Computed values

Ca3Se2Te (P-3m1, no. 164) | HSE | theoretical minimum direct band gap: 3.253 eV
Ti2SiGeO8 (I-4m2) | HSE | theoretical minimum direct band gap: 4.393 eV
Rb2AgRhH6 (P-3m1, no. 164) | HSE | theoretical minimum direct band gap: 3.388 eV
MgHg2S3 (Imm2, no. 44) | GLLB-SC | theoretical minimum direct band gap: 1.606 eV
Sr3CaS4 (P4/mmm, no. 123) | TPSS | theoretical minimum direct band gap: 2.573 eV
CaS (calcium sulfide) (P63/mmc, no. 194), [11-20] axis strained uniaxially by +0.5% | DD-PBE0 | theoretical minimum direct band gap: 4.302 eV [observed: unstrained CaS (NaCl type, Fm-3m): smallest direct gap = 5.34 eV (single crystal, 2 K, direct gap at X point)]
CdInSbSe (R3m, no. 160), in the CdGaSbSe lattice | revM11 | theoretical minimum direct band gap: 4.645 eV
Zn2Si2PAs3 (C2, no. 5) | DD-RSH-CAM | theoretical minimum direct band gap: 1.815 eV
TiPtS3Se (P3m1, no. 156) | HSE06+D3(BJ) | theoretical minimum direct band gap: 0.762 eV
Ba2Ga2TaNbO10 (P-1, no. 2) | DD-r2SCANH+SOC | theoretical minimum direct band gap: 5.761 eV
Mg2Cd4S3Se3 (P3m1, no. 156), (0001)-plane biaxial strain: -1% | r2SCAN0 | theoretical minimum direct band gap: 2.952 eV
K4PdP2S8 (P-1) | evGW0@PBEsol | theoretical minimum direct band gap: 3.683 eV
K2NbSbO6 (Fm-3m, no. 225), in the K2NbBiO6 lattice | DSH | theoretical minimum direct band gap: 4.001 eV
BaAsO3 (Fm-3m, no. 225) | SCAN | theoretical minimum direct band gap: 1.824 eV
GeSc2Te4 (R-3m, no. 166) | r2SCAN+rVV10 | theoretical minimum direct band gap: 1.158 eV
InAl2P2As (P3m1), +4.5% biaxial strain in the (10-10) plane, other dimensions held | B1WC | theoretical minimum direct band gap: 1.186 eV
Ga3BP3Sb (Amm2), on the lattice of Al3BP3Sb | RS-DDH | theoretical minimum direct band gap: 1.371 eV
MgPb4Se5 (R3m, no. 160) | B3LYP+SOC | theoretical minimum direct band gap: 1.740 eV
Au2In2SeS3 (Cm, no. 8) | r²SCAN | theoretical minimum direct band gap: 2.421 eV
CsNa2Bi (R-3m, no. 166) | SCAN0 | theoretical minimum direct band gap: 1.071 eV
SrBiSe3 (C2/m) | r²SCAN | theoretical minimum direct band gap: 1.500 eV
CaMo2O4 (I41/amd, no. 141), under uniaxial strain of +3.6% in the [100] direction, other dimensions fixed | HSE | theoretical minimum direct band gap: 2.175 eV | largest atomic spin magnetic moment: 1.827 μ_B | strain energy per atom: 15.23 meV per atom | uniaxial normal stress (compression negative): 10.72 GPa
ZnGeS2 (R3m, no. 160), in the ZnGeSe2 lattice | HSE | theoretical minimum direct band gap: 2.133 eV
beta-vanadium(V) oxide, [100] axis strained uniaxially by -1.2% | LDA | theoretical minimum direct band gap: 1.588 eV [observed: unstrained V2O5 (Pmmn): smallest direct gap = 2.3 eV (powder, diffuse reflectance)]